First-principles data

crystal	symmetry	case	functional	remark	result	measured
MoP	P-6m2	-	r2SCAN	-	e-ph resistivity at 300 K (I ∥ ab) 12.52 uOhm cm; ρ_ph(300 K) along c 9.100 uOhm cm; electron-phonon coupling constant λ 0.278; electronic mean free path at T = 300 K 10.64 nm	-
NiAs-type PtSn	P63/mmc	-	r2SCAN	-	e-ph resistivity at 300 K (I ∥ ab) 6.164 uOhm cm; ρ_ph(300 K) along c 14.16 uOhm cm; electron-phonon coupling constant λ 0.364; electronic mean free path at T = 300 K 14.39 nm	-
gamma-MoC	-	-	PBEsol	-	e-ph resistivity at 300 K (I ∥ ab) 7.234 uOhm cm; ρ_ph(300 K) along c 8.542 uOhm cm; electron-phonon coupling constant λ 0.174; electronic mean free path at T = 300 K 23.25 nm	MoC (fcc, Fm-3m): resistivity 49 μΩ cm; MoC (hexagonal): resistivity 50 μΩ cm; MoC (phase not stated): electron–phonon coupling constant 0.67
Rb	Im-3m	-0.8% biaxial strain in the (001) plane	r2SCAN	doubtful: the k-mesh, or the interpolation on it, may be too coarse	e-ph resistivity at 300 K (I ∥ ab) 4.981 uOhm cm; ρ_ph(300 K) along c 4.975 uOhm cm; electron-phonon coupling constant λ 0.098; electronic mean free path at T = 300 K 53.42 nm	unstrained Rb (bcc, Im-3m): resistivity 12.84 μΩ cm (293 K), resistivity 13.1 μΩ cm (298 K)
Mo	Im-3m	-1.6% biaxial strain in the (001) plane	r2SCAN	-	e-ph resistivity at 300 K (I ∥ ab) 5.061 uOhm cm; ρ_ph(300 K) along c 5.113 uOhm cm; electron-phonon coupling constant λ 0.419; electronic mean free path at T = 300 K 13.51 nm	unstrained Mo (Im-3m): resistivity 5 μΩ cm (bulk), resistivity 5.2 μΩ cm (bulk); unstrained Mo (bcc, Im-3m): electron–phonon coupling constant 0.41
Ti2HfCN2	P3m1	-	r2SCAN	-	e-ph resistivity at 300 K (I ∥ ab) 25.65 uOhm cm; ρ_ph(300 K) along c 25.92 uOhm cm; electron-phonon coupling constant λ 0.728; electronic mean free path at T = 300 K 3.987 nm	-
Nb2CP	P63/mmc	-	PBEsol	-	e-ph resistivity at 300 K (I ∥ ab) 16.27 uOhm cm; ρ_ph(300 K) along c 14.26 uOhm cm; electron-phonon coupling constant λ 0.399; electronic mean free path at T = 300 K 8.542 nm	-
kotulskite (PdTe)	P63/mmc	+1.5% biaxial strain in the (0001) plane	PBEsol	-	e-ph resistivity at 300 K (I ∥ ab) 24.66 uOhm cm; ρ_ph(300 K) along c 17.52 uOhm cm; electron-phonon coupling constant λ 0.664; electronic mean free path at T = 300 K 5.329 nm	unstrained PdTe (NiAs-type hexagonal, P63/mmc): resistivity 61.7 μΩ cm (single crystal, 300 K, four-probe resistivity); unstrained PdTe (P63/mmc): electron–phonon coupling constant 0.7 (polycrystal, by McMillan's formula, McMillan formula from Tc and a Debye temperature of 200 K)
211 MAX phase Nb2AlC	-	-	PBEsol	-	e-ph resistivity at 300 K (I ∥ ab) 12.04 uOhm cm; ρ_ph(300 K) along c 56.40 uOhm cm; electron-phonon coupling constant λ 0.357; electronic mean free path at T = 300 K 8.883 nm	resistivity 29 μΩ cm (300 K), resistivity 29 μΩ cm (300 K)
ScS	P63/mmc	-	r2SCAN	-	e-ph resistivity at 300 K (I ∥ ab) 34.20 uOhm cm; ρ_ph(300 K) along c 19.69 uOhm cm; electron-phonon coupling constant λ 0.342; electronic mean free path at T = 300 K 5.783 nm	ScS (Fm-3m): resistivity 20 μΩ cm (300 K); ScS (rocksalt, Fm-3m): electron–phonon coupling constant 0.61 (ceramic, by McMillan's formula, specific heat with McMillan formula)
WVC	I-4m2	-	PBEsol	-	e-ph resistivity at 300 K (I ∥ ab) 32.67 uOhm cm; ρ_ph(300 K) along c 117.9 uOhm cm; electron-phonon coupling constant λ 0.575; electronic mean free path at T = 300 K 2.867 nm; lowest optical-branch frequency at the BZ center (negative for an imaginary mode) 125.0 cm^-1	-
epsilon-ZrH2	-	at 16 GPa	PBEsol	-	e-ph resistivity at 300 K (I ∥ ab) 8.842 uOhm cm; ρ_ph(300 K) along c 8.589 uOhm cm; electron-phonon coupling constant λ 0.160; electronic mean free path at T = 300 K 23.14 nm	-
ε-TaN	P-62m	-	PBEsol	-	e-ph resistivity at 300 K (I ∥ ab) 10.63 uOhm cm; ρ_ph(300 K) along c 10.85 uOhm cm; electron-phonon coupling constant λ 0.113; electronic mean free path at T = 300 K 33.49 nm	resistivity 128 μΩ cm (ε)
TiWN	P3m1	on the lattice of TiWC	PBEsol	-	e-ph resistivity at 300 K (I ∥ ab) 18.21 uOhm cm; ρ_ph(300 K) along c 14.90 uOhm cm; electron-phonon coupling constant λ 0.446; electronic mean free path at T = 300 K 6.070 nm	-
Ti2AlN	P63/mmc	-	r2SCAN	-	e-ph resistivity at 300 K (I ∥ ab) 16.13 uOhm cm; ρ_ph(300 K) along c 24.26 uOhm cm; electron-phonon coupling constant λ 0.282; electronic mean free path at T = 300 K 8.206 nm	resistivity 25 μΩ cm (300 K, residual resistivity ratio 8.6), resistivity 35.002 μΩ cm (MAX phase, polycrystal, conductivity of a pellet)
TaSb2	I4/mcm	-	r2SCAN	-	e-ph resistivity at 300 K (I ∥ ab) 46.82 uOhm cm; ρ_ph(300 K) along c 31.61 uOhm cm; electron-phonon coupling constant λ 0.613; electronic mean free path at T = 300 K 4.067 nm	-
delta-Al3Ni2	P-3m1	-	PBEsol	-	e-ph resistivity at 300 K (I ∥ ab) 4.660 uOhm cm; ρ_ph(300 K) along c 6.562 uOhm cm; electron-phonon coupling constant λ 0.136; electronic mean free path at T = 300 K 28.55 nm	-
rock-salt LuS	Fm-3m	-0.75% biaxial strain in the (001) plane	PBEsol	-	e-ph resistivity at 300 K (I ∥ ab) 18.74 uOhm cm; ρ_ph(300 K) along c 20.59 uOhm cm; electron-phonon coupling constant λ 0.691; electronic mean free path at T = 300 K 4.788 nm	-
TaMo3	P4/mmm	on the lattice of WMo3	r2SCAN	-	e-ph resistivity at 300 K (I ∥ ab) 4.164 uOhm cm; ρ_ph(300 K) along c 4.082 uOhm cm; electron-phonon coupling constant λ 0.248; electronic mean free path at T = 300 K 19.94 nm	-
bcc Li	-	-4.5% biaxial strain in the (001) plane	PBEsol	-	e-ph resistivity at 300 K (I ∥ ab) 10.87 uOhm cm; ρ_ph(300 K) along c 10.21 uOhm cm; electron-phonon coupling constant λ 0.438; electronic mean free path at T = 300 K 10.79 nm	unstrained Li (bcc, Im-3m): resistivity 9.32 μΩ cm (295 K, residual resistivity subtracted), resistivity 8.55 μΩ cm (273 K); unstrained Li (phase not stated): electron–phonon coupling constant 0.25 (point-contact (transport-like) lambda, free-electron model, point-contact spectroscopy)
Cu2Al3	P-3m1	+1% biaxial strain in the (0001) plane	PBEsol	-	e-ph resistivity at 300 K (I ∥ ab) 7.961 uOhm cm; ρ_ph(300 K) along c 9.900 uOhm cm; electron-phonon coupling constant λ 0.277; electronic mean free path at T = 300 K 16.87 nm	-
α-Zr	P63/mmc	-	PBEsol	-	e-ph resistivity at 300 K (I ∥ ab) 53.97 uOhm cm; ρ_ph(300 K) along c 43.94 uOhm cm; electron-phonon coupling constant λ 0.733; electronic mean free path at T = 300 K 3.066 nm	resistivity 42.4 μΩ cm (hcp), resistivity 40.5 μΩ cm (hcp, 273 K), electron–phonon coupling constant 0.41 (hcp)
NaCl-type HfC	-	+2% biaxial strain in the (001) plane, other dimensions held	r2SCAN	-	e-ph resistivity at 300 K (I ∥ ab) 16.66 uOhm cm; ρ_ph(300 K) along c 14.95 uOhm cm; electron-phonon coupling constant λ 0.217; electronic mean free path at T = 300 K 20.18 nm	unstrained HfC (Fm-3m): resistivity 37 μΩ cm (298 K); unstrained HfC (rock salt, Fm-3m): resistivity 45 μΩ cm
body-centered cubic Ta	-	+3% biaxial strain in the (001) plane, other dimensions held	r2SCAN	-	e-ph resistivity at 300 K (I ∥ ab) 19.96 uOhm cm; ρ_ph(300 K) along c 18.91 uOhm cm; electron-phonon coupling constant λ 1.187; electronic mean free path at T = 300 K 2.661 nm	unstrained Ta (Im-3m): resistivity 13 μΩ cm (293 K), electron–phonon coupling constant 0.73 (tunnelling); unstrained Ta (bcc, Im-3m): resistivity 12.45 μΩ cm (298 K)